Calculated properties

Formula & Symmetry & System & Theory & Remark & Result & experiment \\
\hline
tetragonal MgSeO$_4$ (magnesium selenate) & I$\bar{4}$ & (100) face, 8.1 Å thick film & PBEsol & - & calculated bandgap energy 3.90 eV & - \\
tetragonal Ag$_4$AuBa$_5$ & P4/mmm & (110) face, 5.6 Å thick film & r2SCAN+rVV10 & - & work function Φ 2.23 eV & - \\
cubic ordered Hf$_{0.5}$Ti$_{0.5}$Mn$_2$ & F$\bar{4}$3m & - & PBEsol & - & D(E) averaged from about 0.4 eV below to about 0.4 eV above E$_F$ 1.223 states/eV per atom; DOS spin polarization near E$_F$ 21.34 %; maximum local spin moment 0.685 μB & - \\
rhombohedral Bi$_2$Cs$_2$HgRb$_2$ & R$\bar{3}$m & (11$\bar{2}$0) face, 9.5 Å thick film & HSE06 & - & calculated smallest valence-to-conduction band gap at the same k-point 0.644 eV & - \\
trigonal Fe$_2$Si (diiron silicide) & P$\bar{3}$m1 & (11$\bar{2}$0) face, 3.9 Å thick film & HSE06 & - & magnetic moment 1.89 μB per atom & - \\
tetragonal Ga$_2$Mn$_5$Zn & I4/mmm & - & HSE12 & - & magnetic moment 2.30 μB per atom & - \\
orthorhombic AsCa$_2$MgSb & Cmc2$_1$ & - & HSE06 & - & calculated bandgap energy 1.67 eV & - \\
hexagonal Ag$_3$Ga$_2$Sr & P6/mmm & Pb at the Ga position, 1-in-12 replacement & SG4 & - & D(E) averaged from about 0.4 eV below to about 0.4 eV above E$_F$ 0.453 states/eV per atom & - \\
monoclinic Ti$_4$W & P2$_1$/m & (001) face, 13.8 Å thick film & HSE06 & - & work function Φ 3.25 eV & - \\
orthorhombic B$_2$CoMn & Pmc2$_1$ & neutral B vacancy (site 1 of 2), 32-atom supercell, elemental reference states & BEEF-vdW & doubtful: it includes the strain energy of another functional's geometry & energy of formation 1.38 eV & - \\
AgFeO2 & - & (001) film, about 10 Å thick (on the ordered crystal's own axes), with Cu for the outermost Ag & PBEsol & - & work function Φ 4.65 eV & - \\
trigonal CCrHfN & P3m1 & neutral Hf vacancy (next to 6 N), 48-atom supercell, elemental reference states & r²SCAN & doubtful & energy of formation 6.31 eV & - \\
orthorhombic Li$_3$NbO$_4$ (lithium orthoniobate) & Pmn2$_1$ & (110) face, 8.5 Å thick film & mBEEF & - & E$_{vac}$ − E$_{CBM}$ 1.14 eV & - \\
monoclinic Ag$_8$Al$_4$Y & C2/m & Pb at the Ag position (12-fold site), 1-in-16 replacement & r²SCAN & - & D(E) averaged from about 0.4 eV below to about 0.4 eV above E$_F$ 0.294 states/eV per atom & - \\
orthorhombic Co$_5$Ni$_3$ & Cmmm & Pt at the Co position (site 1 of 3), 1-in-20 replacement & r2SCAN+rVV10 & doubtful: it includes the strain energy of another functional's geometry & substitutional energy -0.23 eV & - \\
TaNbIn & I4mm & (100) surface, 8.7 Å film & r2SCAN+rVV10+SOC & - & work function Φ 3.83 eV & - \\
monoclinic GaIn$_5$N$_6$ & P2 & Zn at the In position (site 2 of 3), 1-in-10 replacement & r²SCAN & doubtful & total spin moment per cell 0.480 μB; maximum local spin moment 0.062 μB & - \\
tetragonal Ga$_2$Te$_5$ (digallium pentatelluride) & I4/m & Zn at the Ga position, 25% Zn doping & r2SCAN-L & - & calculated largest gap near E$_F$ 1.095 eV; calculated energy separation between the highest filled and lowest empty states 0.000 eV & Ga2Te5 (I4/m): smallest direct gap 1.36 eV (film, optical absorption corrected for scattering) \\
MgPt$_2$Y & - & slab cut parallel to the (110) plane, thickness of about 7 Å, with substitution of the outermost Mg by Cd & HSE06 & - & calculated bandgap energy 0.00 eV & - \\
FeCo4 & P-3m1 & (10-11) surface, 8.5 Å film & PBEsol & - & D(E) averaged from about 0.2 eV below to about 0.2 eV above E$_F$ 1.028 states/eV per atom; DOS spin polarization near E$_F$ -65.55 %; maximum local spin moment 2.759 μB & - \\
monoclinic Al$_2$Co$_3$Ni$_2$Ti$_3$ & C2/m & - & PBEsol+DMFT & - & largest paramagnetic-state d-shell local moment at long times 0.289 μB; largest instantaneous d-shell moment m$_{inst}$ 1.606 μB; m*/m$_{band}$ 1.370 & - \\
monoclinic As$_2$Bi$_4$La$_3$Te$_2$Y$_5$ & Cm & - & HSE06 & - & calculated bandgap energy 0.00 eV & - \\
C$_5$Ta$_3$V$_2$ & - & slab cut parallel to the (100) plane, roughly 9 Å in thickness, a {211} face of the cubic parent, outermost tantalum substituted with niobium & HSE06 & - & D(E) averaged from about 0.2 eV below to about 0.2 eV above E$_F$ 0.226 states/eV per atom & - \\
NaPdPS4 & Fmmm & - & HSE06 & - & calculated largest gap near E$_F$ 2.188 eV; calculated energy separation between the highest filled and lowest empty states 2.188 eV & - \\
cubic MoTaTiW & F$\bar{4}$3m & neutral Mo vacancy, 32-atom supercell, elemental reference states & r2SCAN+SOC & - & energy of formation 2.87 eV & - \\
tetragonal GdTe$_6$Tl$_9$ & I4/m & Hg at the Tl position (9-fold site), 1-in-18 replacement & HSEsol & - & calculated largest gap near E$_F$ 0.474 eV; total spin moment per cell 13 μB; maximum local spin moment 7.081 μB & - \\
trigonal BaIO$_6$Rh & P312 & - & PBEsol & - & lowest optical-branch frequency at the BZ center (negative for an imaginary mode) 92.28 cm-1; ε$_∞$ (isotropic average) 5.642; polarization-averaged long-wavelength refractive index 2.375 & - \\
cubic Ru$_9$Sb$_8$Zn$_7$ & Fm$\bar{3}$m & As at the Sb position (4-fold site), 1-in-8 replacement & PBEsol & - & D(E) averaged from about 0.4 eV below to about 0.4 eV above E$_F$ 0.582 states/eV per atom & - \\
hexagonal AuBaGe & P$\bar{6}$m2 & (11$\bar{2}$0) face, 11.1 Å thick film & r2SCAN+SOC & doubtful: it includes the strain energy of another functional's geometry & surface energy σ 0.75 J m⁻² & - \\
Sn5Ge7 & P-4m2 & Sb substituting for Ge (site 4 of 4), 1 in 14 & r2SCAN+SOC & doubtful: it includes the strain energy of another functional's geometry & substitutional energy 0.51 eV & - \\
tetragonal AuPt$_8$ & I4/mmm & Pd at the Pt position (next to 1 Au and 11 Pt), 1-in-24 replacement & PBEsol & - & substitutional energy -0.12 eV & - \\
GaAlNAs & Cm & Pb substituting for Ga (next to 3 N), 1 in 9 & LDA & doubtful: it includes the strain energy of another functional's geometry & substitutional energy 1.78 eV & - \\